monoclinic ordered In0.2Ga0.8Sb (Cm), Zn_Ga (site 1 of 4), 25% Zn by PBEsol -> cell parameter a 7.550 angstrom, b 4.360 angstrom, c lattice constant 17.99 angstrom, mean distance between the dopant and its 4 nearest neighbours 2.616 angstrom, change in average atomic volume -1.751 %
trigonal ordered Sn0.5Ge0.5C (P3m1), Sb_Ge (site 1 of 2), 25% Sb by PBE -> cell parameter a 3.482 angstrom, c lattice constant 11.40 angstrom, mean distance between the dopant and its 4 nearest neighbours 2.163 angstrom, change in average atomic volume 4.548 %
trigonal N4 Sn3 (P31c), Ga_Sn (site 1 of 2), 1 in 12 by PBEsol -> cell parameter a 9.070 angstrom, c lattice constant 6.537 angstrom, mean distance between the dopant and its 4 nearest neighbours 1.929 angstrom, change in average atomic volume -1.669 %
rhombohedral Cd1 K2 O6 Se2 (R-3m) by r2SCAN -> cell parameter a 5.710 angstrom, c lattice constant 18.92 angstrom; vs experiment: a = 5.697, c = 18.949 Å (298 K, diffraction)
rhombohedral Al1 Ga1 P1 Sb1 (R3m) by PBE -> cell parameter a 4.131 angstrom, c lattice constant 20.38 angstrom
orthorhombic In1 Li1 O1 (Cmmm), Pb_In, under -0.8% of biaxial strain in the (110) plane (on the ordered crystal's own axes), 1 in 8 by LDA -> cell parameter a 4.112 angstrom, b 4.243 angstrom, c lattice constant 4.388 angstrom, mean distance between the dopant and its 2 nearest neighbours 2.289 angstrom, change in average atomic volume 1.141 %
hexagonal O1 Se1 W1 (P-6m2) by rev-vdW-DF2 -> cell parameter a 3.031 angstrom, c lattice constant 11.85 angstrom
trigonal Ga1 In1 Se1 Te1 (P3m1), P_Te (next to 3 In), 12.5% P by PBE+D3(BJ) -> cell parameter a 4.024 angstrom, c lattice constant 16.66 angstrom, mean distance between the dopant and its 3 nearest neighbours 2.518 angstrom, change in average atomic volume -1.791 %
NbWS4 (Cm) by PBE+D3(BJ) -> cell parameter a 11.93 angstrom, b 3.232 angstrom, c lattice constant 5.616 angstrom, ρ 6.293 g/cm³, average nearest-neighbour interatomic distance 2.418 angstrom, lattice parameter β (conventional cell) 99.18 degrees
C (Fd-3m) by r2SCAN -> cell parameter a 3.563 angstrom, ρ 3.527 g/cm³, average nearest-neighbour interatomic distance 1.543 angstrom, mean bond length at the C site for 4-fold coordination 1.543 angstrom; vs experiment: a = 3.57 Å (cubic, 298 K), density = 3.52 g/cm³ (diamond, CVD)
tetragonal Cu1 O4 Sn3 (P4mm), Al_Sn (site 1 of 3), 1 in 12 by rev-vdW-DF2 -> cell parameter a 3.855 angstrom, c lattice constant 9.006 angstrom, mean distance between the dopant and its 4 nearest neighbours 1.835 angstrom, change in average atomic volume 0.471 %
tetragonal Co2 Si2 Zr1 (I4/mmm), Fe_Co, 10% Fe by PBEsol -> cell parameter a 3.716 angstrom, c lattice constant 9.545 angstrom, mean distance between the dopant and its 4 nearest neighbours 2.214 angstrom, change in average atomic volume 0.219 %
monoclinic Ir1 Pt1 (C2/m) by PBE -> cell parameter a 9.162 angstrom, b 2.782 angstrom, c lattice constant 4.799 angstrom, ρ 21.36 g/cm³, average nearest-neighbour interatomic distance 2.707 angstrom, lattice parameter β (conventional cell) 99.97 degrees
rhombohedral C1 N1 Ti2 (R-3m) by PBEsol -> cell parameter a 3.002 angstrom, c lattice constant 14.76 angstrom
tetragonal Ge5 Na1 (P-421m) by r2SCAN -> cell parameter a 5.618 angstrom, c lattice constant 7.848 angstrom
nevskite (BiSe) (P-3m1) by PBE+D3(BJ) -> cell parameter a 4.219 angstrom, c lattice constant 22.69 angstrom; vs experiment: a = 5.99 Å (298 K)